DFT results

B1 BaO, at 2 GPa
functional: PBE0@PBE
calculated VBM–CBM gap: 4.2 eV
lab value: BaO (NaCl structure, Fm-3m) at ambient pressure: band gap 3.98 eV (2 K, direct, at X)

YGaAl4N6 (Cm), +3% biaxial strain in the (100) plane
functional: DFT-PBEsol
maximum distance from Ga to its first-shell neighbors: 2.036 Å
perpendicular strain ε_⊥ along the (100) normal: -2.820 %

Pb2SiSe4 (P21/c), -1.5% biaxial strain in the (001) plane
functional: DFT (LDA)
calculated minimum direct band gap: 1.229 eV

RbCl (Pm-3m), +1.2% uniaxial strain along [110]
functional: HSE06@PBE
calculated minimum direct band gap: 6.489 eV
lab value: unstrained RbCl (rocksalt, Fm-3m): band gap 8.2 eV (80 K, direct, Γ15(3/2)-Γ1 interband threshold, optical absorption)

cubic double perovskite Sr2ZnMoO6, +2% uniaxial strain along [001]
functional: DFT (LDA)
ρ: 6.014 g cm⁻³
average nearest-neighbor distance ⟨d_NN⟩: 2.068 Å
d_min(O–first shell): 1.879 Å
maximum distance from O to its first-shell neighbors: 2.076 Å
strain averaged over the two transverse directions: -0.607 %

BaSrRu2O6 (P4/mmm)
functional: DFT-PBE
ρ: 6.772 g cm⁻³
average nearest-neighbor distance ⟨d_NN⟩: 2.158 Å
length of lattice vector a: 4.004 Å
cell parameter along the c axis: 8.001 Å
average distance from the Ru site to its 6 nearest neighbors: 2.002 Å

B1 InAs
functional: revTPSS
bulk modulus B_0: 73 GPa
lab value: bulk modulus 40.6 GPa (6-coordinate, high-pressure phase)

Ga5PAs3Sb (Cm)
functional: PBE+D3(BJ)
remark: doubtful: the gap is so narrow that the bands may be inverted
reciprocal of the direction-averaged inverse hole effective mass: 0.050 m_e

NaY2ScS4 (C2/m), -3% uniaxial strain along [010]
functional: DFT-PBE
remark: doubtful: the average over energy may be far from the value at the Fermi level itself, and can even change the other way
mean density of states in a window of roughly ±0.2 eV centred on E_F: 0.358 states/eV per atom

MgLaLuO4 (I4mm)
functional: DFT-PBE
remark: doubtful
reciprocal of the direction-averaged inverse hole effective mass: 2.342 m_e

ZrSi6C7 (I-4m2)
functional: GFN1-xTB (tight binding)
remark: doubtful
reciprocal of the direction-averaged inverse hole effective mass: 1.365 m_e

wurtzite AlSb (P63mc)
functional: DFT-PBE
cell volume per atom: 30 Å³/atom
lab value: AlSb (F-43m): volume 28.86 Å³/atom (diffraction)

AgSO3 (P2_1/m)
functional: PBE+D3(BJ)
length of lattice vector a: 5.153 Å
b-axis length: 6.633 Å
cell parameter along the c axis: 7.551 Å
ρ: 4.870 g cm⁻³
average nearest-neighbor distance ⟨d_NN⟩: 1.694 Å
conventional-cell β: 96.76 degrees

Ge6SSe2Te3 (C2)
functional: optB88-vdW
remark: doubtful: it includes the strain energy of another functional's geometry
formation energy from the elements: -0.2 eV per atom

NiFe (Pm-3m)
functional: DFT-PBE
cell volume per atom: 12 Å³/atom
lab value: NiFe (P4/mmm): volume 11.49 Å³/atom (diffraction)

SiGe5 (I-4m2), at 3 GPa
functional: PET-OMAD-S (machine-learned potential)
cell volume per atom: 21 Å³/atom

Mg2HfTiO6 (Fm-3m)
functional: DFT (LDA)
remark: doubtful
reciprocal of the direction-averaged inverse hole effective mass: 1.475 m_e

Ag2Se (I4/mmm), -1% biaxial strain in the (001) plane
functional: DFT-PBE
remark: without LO-TO splitting
top zone-centre optical mode: 71 cm^-1

Ga3AlO6 (Cm), -1.6% uniaxial strain along [010]
functional: DFT-PBE
cell volume per atom: 11 Å³/atom

MnBi2Te4 (R-3m), +3% uniaxial strain along [11-20]
functional: PBE+D3(BJ)
remark: not the ground state
maximum local spin moment: 4.255 Bohr magnetons
energy relative to the unstrained structure: 4.051 meV/atom
uniaxial tensile stress (negative in compression): 1.407 GPa
lab value: unstrained MnBi2Te4 (R-3m): ordered moment 4.04 μB (for Mn, 10 K, neutron powder diffraction)

BiSbSe2Br2 (P2_1/m), on the lattice of BiSbSe2I2
functional: DFT-PBE
calculated minimum direct band gap: 1.408 eV

W4Mo (C2/m), +1.6% biaxial strain in the (100) plane
functional: EAM (force field)
cell volume per atom: 16 Å³/atom

SrPbZr2O6 (Pmm2), on the lattice of BaPbZr2O6
functional: HSE06@PBE
calculated minimum direct band gap: 4.798 eV

Li2BiVO6 (R3)
functional: DFT-PBEsol
ρ: 5.927 g cm⁻³
average nearest-neighbor distance ⟨d_NN⟩: 1.890 Å
length of lattice vector a: 5.133 Å
cell parameter along the c axis: 13.62 Å
average distance from the V site to its 6 nearest neighbors: 1.897 Å